Simulation summary

Formula  Space group  Theory  Magnetic moment [Bohr magnetons per atom]  lab value
Cs3Tl3CuBr8  C2/m  r2SCAN+rVV10  0.00  -
Cs2PdPu3O12  R-3  r2SCAN+U  0.33  -
Tl2SrV3F12  C2/m  r2SCAN+U  0.17  -
ordered Zr2CoAs0.5P0.5  Pm  DFT-r2SCAN  0.00  -
KCrZrS4  Pm  DFT-r2SCAN  0.00  -
NiPt  Pmc2_1  DFT-r2SCAN  0.64  Ni0.5Pt0.5 (alloy, Fm-3m): saturation moment per atom 0.22 μB (average moment per atom)
HfMn2  P6_3/mmc  DFT-r2SCAN  0.00  -
LiPdCrO4  Imma  r2SCAN+U  0.00  -
TiFeCo6  P4/mmm  DFT-r2SCAN  1.42  -
C12H12CoN10O2S2  P2_1/c  r2SCAN+rVV10  0.08  -
Sc8Te  I4/mmm  DFT-r2SCAN  0.03  -
La3AlVS7  P6_3  DFT-r2SCAN  0.00  -
Cu3Ir4O12  Im-3  r2SCAN+U  0.43  -
SrNp2N4  Cmcm  DFT-r2SCAN  0.00  -
LiCuNpO4  Imma  r2SCAN+U  0.14  -
ZrVMn  Amm2  DFT-r2SCAN  0.00  -
Ba4InPu3O12  P-1  r2SCAN+U  0.15  -
Sr3Co2O6  C2/m  r2SCAN+U  0.00  Sr3Co2O6 (R-3c): saturation moment per atom 0.4091 μB (powder, in a saturating field, SQUID magnetometry)
Cr2RhIr  Pmm2  DFT-r2SCAN  0.00  -
FeAuSb4  P2_1/c  DFT-r2SCAN  0.00  -
NaGdPd2F8  I422  DFT-r2SCAN  0.58  -
FeIrCuZn  I-4m2  DFT-r2SCAN  0.00  -
SrPdGa2  R-3m  DFT-r2SCAN  0.15  -
Rb2Ag2PuSe4  C2/m  r2SCAN+rVV10  0.00  -